Task: estimate the OFR2 result for tetragonal AgMoPt$_2$ (space group No. 123).
Answer: cell volume per atom 15.4 A^3/atom

Q: What does r²SCAN give for trigonal AlFe$_9$Zn$_2$ (space group No. 164)?
A: The net magnetization is 1.89 μB per atom.

Task: estimate the PET-OMat-S (machine-learned potential) result for orthorhombic Al$_4$AuPd$_2$ (space group No. 65) (remark: without LO-TO splitting).
Answer: top zone-centre optical mode 319 cm⁻¹

Q: What does PET-MAD-S 1.6+D3(BJ) (machine-learned potential) give for monoclinic Bi$_4$Cl$_3$ISe$_4$ (space group No. 8)?
A: The cell volume per atom is 31.1 A^3/atom.

Task: estimate the GGA-PBEsol result for tetragonal CsGaInO$_4$Rb (space group No. 82) (at a pressure of 9 GPa).
Answer: static dielectric constant 9.2

Task: estimate the AM05 result for trigonal In$_2$SSiTe$_2$ (space group No. 156).
Answer: theoretical electronic band gap 0.00 eV

Q: What does r²SCAN give for cubic Cu$_4$LaPd (space group No. 216)?
A: The enthalpy of formation is -0.27 eV atom⁻¹.

Task: estimate the HSE12s result for orthorhombic GePt$_3$Si$_2$ (space group No. 21) (remark: doubtful; without LO-TO splitting).
Answer: top zone-centre optical mode 373 cm⁻¹

Q: What does GGA-PBEsol give for ScGa2AlN4 (space group P-4m2) (-3% biaxial strain in the (110) plane)?
A: The theoretical electronic band gap is 2.27 eV.

Task: estimate the r²SCAN result for wolframite-type MgO$_4$W (space group No. 13).
Answer: unit-cell parameter a 4.685 Å, cell parameter along the b axis 5.686 Å, c 4.923 Å, ρ$_{calc}$ 6.892 g cm⁻³, average nearest-neighbor distance 1.871 Å and β (conventional cell) 90.51 °
Measurements on it find a = 4.689, b = 5.675, c = 4.928 Å (wolframite, powder x-ray diffraction, on the paper's own axes) and a density of 6.89 g/cm³.

Task: estimate the GGA-PBEsol result for hexagonal Nb$_4$S$_3$Se (space group No. 187).
Answer: DOS within ~0.4 eV of E$_F$ 0.566 states/eV per atom, Voigt–Reuss–Hill shear modulus 99.82 GPa, Young's modulus E in the Hill approximation 253.5 GPa, elastic stiffness coefficient c$_{11}$ 276.6 GPa, elastic stiffness coefficient c$_{12}$ 117.4 GPa and elastic stiffness coefficient c$_{13}$ 128.7 GPa

Task: estimate the r²SCAN result for triclinic As$_3$GaIn$_5$PSb$_2$ (space group No. 1) (under biaxial strain of -1.2% in the (010) plane).
Answer: wavenumber of the lowest-lying optical phonon at the Brillouin zone centre (negative if imaginary) 42.47 cm⁻¹

Task: estimate the r²SCAN result for orthorhombic Ni$_2$W (space group No. 63).
Answer: enthalpy of formation -0.04 eV atom⁻¹

Task: estimate the r²SCAN result for trigonal STe$_2$Zn$_3$ (space group No. 156).
Answer: cell volume per atom 25.5 A^3/atom

Q: What does GGA-PBEsol give for monoclinic LaO$_3$Sc (space group No. 15)?
A: The ρ$_{calc}$ is 5.889 g cm⁻³, the average nearest-neighbor distance is 2.131 Å, the unit-cell parameter a is 9.888 Å, the cell parameter along the b axis is 5.685 Å, the c is 9.866 Å and the β (conventional cell) is 109.5 °.
In the lab, LaO3Sc (perovskite, Pnma) shows a density of 5.786 g/cm³ (from unit-cell volume).

Task: estimate the GGA-PBEsol result for CsIrSe2 (space group R-3m) (on the lattice of CsIrS2).
Answer: static dielectric constant 13.1